DFT results

We ran SevenNet-0 (machine-learned potential) on trigonal WTaSi4C6 (P3m1, trigonal) and found that its heat of formation is -0.08 eV/atom.

We ran HSE06+D3 on triclinic C10H5Cl2NO2 (P-1, triclinic) and found that its calculated minimum direct band gap is 3.910 eV.

We ran DFT-PBEsol on gamma′-AlCo3 ((001) in-plane biaxial strain of -1.5%) and found that its D(E) averaged from about 0.2 eV below to about 0.2 eV above EF is 1.598 states/eV per atom, its average electron speed at the Fermi level is 1.585 10⁵ m/s, its spin polarization near the Fermi level is -74.97 %, its maximum local spin moment is 1.329 μ_B, its magnetocrystalline anisotropy energy (positive for an easy axis) is -0.035 meV/atom and its MAE density (easy axis if positive) is -0.518 MJ/m³.

When orthorhombic CrNi3Al2 intermetallic (Cmmm, orthorhombic) (120° spiral magnetic order) is calculated with DFT-PBEsol, the net magnetization is 0.00 μB per atom.

When trigonal molybdenum tin sulfide (Mo2SnS6) (P3m1, trigonal) is calculated with HSE06+D3(BJ), the calculated minimum direct band gap is 1.635 eV.

When MnBAsO (Pmc21) is calculated with DFT-HSE06, the maximum local spin moment is 4.134 μ_B.

When cubic Cs2MnFeC6N6 (Fm-3m, cubic) is calculated with mBEEF (remark: doubtful: it includes the strain energy of another functional's geometry), the heat of formation is -0.35 eV/atom.

We ran MACE-MPA-0+D3(BJ) (machine-learned potential) on rhombohedral Sr2TeBr2 (R-3m, rhombohedral) and found that its average volume per atom is 36.4 Å^3/atom.

We ran DFT-r2SCAN on monoclinic CdHg4Se2Te3 (C2/m, monoclinic) and found that its heat of formation is -0.15 eV/atom.

We ran TPSS on cubic double perovskite barium yttrium niobate ((001) in-plane biaxial strain of +2.4%) and found that its calculated minimum direct band gap is 3.053 eV. When unstrained Ba2YNbO6 (Fm-3m) is measured, the band gap is 3.8 eV (powder, diffuse reflectance).

When orthorhombic HfRhGa intermetallic (Pnma, orthorhombic) is calculated with SevenNet-l3i5 (machine-learned potential), the heat of formation is -0.80 eV/atom.

When Sc2YAlO6 (R-3) is calculated with MS2 (remark: doubtful), the hole effective mass (harmonic mean over directions) is 1.424 m0.

We ran r²SCAN+D3(BJ) on monoclinic KSbCl4 (C2/m, monoclinic) and found that its incompressibility is 17 GPa.

We ran r²SCAN+rVV10 on orthorhombic scandium nickel telluride (Sc7Ni2Te2) (Imm2, orthorhombic) and found that its D(E) averaged from about 0.4 eV below to about 0.4 eV above EF is 0.830 states/eV per atom.

We ran DFT-r2SCAN on monoclinic Cd2As3I (C2/c, monoclinic) ((010) in-plane biaxial strain of +2%) and found that its average volume per atom is 27.9 Å^3/atom. Experiment gives unstrained Cd2As3I (C2/c) a volume of 26.35 Å³/atom (diffraction).

When trigonal Ba3RuSb2O6 (P-3m1, trigonal) is calculated with DFT-HSE06, the calculated E_gap is 0.00 eV.